Crystal	Symmetry	expt.	Functional	Remark	Atomic volume [Å³ per atom]
hexagonal CrH	P63/mmc	-	BLYP	-	7.0
orthopyroxene MnGeO<sub>3</sub>	-	volume = 12.07 Å³/atom (diffraction)	MS2	-	12.2
CuAl2-type FeGe<sub>2</sub>	-	-	MACE-MPA-0 (a learned potential that was trained on PBE), at its own relaxed structure and not DFT's	-	14.6
delta′-LiAl<sub>3</sub>	Pm-3m, #221	-	LDA	-	15.6
gamma-Ni<sub>2</sub>SiO<sub>4</sub>	-	volume = 9.30 Å³/atom (293 K, diffraction)	PBE	-	9.6
Cs2HgCl4	Pnma	volume = 35.14 Å³/atom (diffraction)	r2SCANh	-	36.7
Cs<sub>2</sub>AgSbCl<sub>6</sub> double perovskite	-	volume = 30.32 Å³/atom (213 K, diffraction)	AM05	-	30.5
IrSi3	P63mc	volume = 13.57 Å³/atom (diffraction)	PBE	-	15.9
CsCl-type TlI	-	volume = 36.99 Å³/atom (diffraction)	RPBE	-	43.9
Na<sub>2</sub>Ti<sub>2</sub>As<sub>2</sub>O	I4/mmm, #139	-	rVV10	-	18.2
V<sub>5</sub>Ge<sub>3</sub>	I4/mcm, #140	V5Ge3 (P63/mcm): volume = 14.23 Å³/atom (diffraction)	r2SCAN+D3	-	13.5
CdSb	Pbca, #61	volume = 28.46 Å³/atom (diffraction)	PBE	-	30.3
monoclinic WO<sub>2</sub>	P2<sub>1</sub>/c, #14	volume = 11.09 Å³/atom (diffraction)	vdW-DF-cx	-	11.1
K<sub>2</sub>Si<sub>2</sub>O<sub>5</sub>	Cc, #9	volume = 15.15 Å³/atom (150 K, diffraction)	r2SCAN0	-	15.2
InVO<sub>4</sub>	Cmcm, #63	volume = 13.53 Å³/atom (diffraction)	vdW-DF-cx	-	13.5
anti-ReO3 Cu<sub>3</sub>N	-	volume = 13.87 Å³/atom (diffraction)	r²SCAN	-	13.6
T1-Mo<sub>5</sub>Si<sub>3</sub>	-	volume = 14.17 Å³/atom (diffraction)	r2SCAN+rVV10	-	14.1
AuSe	C2/m, #12	volume = 23.02 Å³/atom (diffraction)	PET-MAD (a learned potential that was trained on r2SCAN), at its own relaxed structure and not DFT's	-	24.2
K3SbS4	Cmc21	volume = 29.12 Å³/atom (diffraction)	LAK	-	29.3
TiS<sub>3</sub>	P2<sub>1</sub>/m, #11	volume = 18.12 Å³/atom (293 K, diffraction)	AM05	it relaxed far from the starting structure	26.1
O'3-NaNiO<sub>2</sub>	-	volume = 9.98 Å³/atom (diffraction)	PBEsol, at 300 K with vibrations, on the crystal relaxed again in that	-	9.9
1T-ZrSe<sub>2</sub>	-	-	BLYP	it relaxed far from the starting structure	49.5
siderite (FeCO3)	R-3c	volume = 9.76 Å³/atom (diffraction)	optB86b-vdW	-	9.6
chalcopyrite CdGeP<sub>2</sub>	-	volume = 22.15 Å³/atom (diffraction)	BLYP	-	24.5
demicheleite-(Br) (BiSBr)	-	volume = 26.00 Å³/atom (diffraction)	vdW-DF3-opt2	-	27.1
Cu<sub>3</sub>PS<sub>4</sub>	Pmn2<sub>1</sub>, #31	volume = 17.52 Å³/atom (diffraction)	r²SCAN	-	17.1
Ni<sub>3</sub>TeO<sub>6</sub>	R3, #146	volume = 10.37 Å³/atom (292 K, diffraction)	RPBE	-	11.0
La<sub>2</sub>Hf<sub>2</sub>O<sub>7</sub> pyrochlore	-	-	PBEsol	-	14.0
BaAl<sub>4</sub>Se<sub>7</sub>	Pc, #7	volume = 25.32 Å³/atom (93 K, diffraction)	BEEF-vdW	-	27.7
Bi<sub>2</sub>Fe<sub>4</sub>O<sub>9</sub>	Pbam, #55	volume = 13.43 Å³/atom (diffraction)	PBE+U	-	14.2
Mg2GeSe4	Pnma	-	revTPSS	-	24.1
Rb<sub>2</sub>Zn<sub>3</sub>(SeO<sub>3</sub>)<sub>4</sub>	P2<sub>1</sub>/c, #14	volume = 17.32 Å³/atom (293 K, diffraction)	vdW-DF2	-	18.4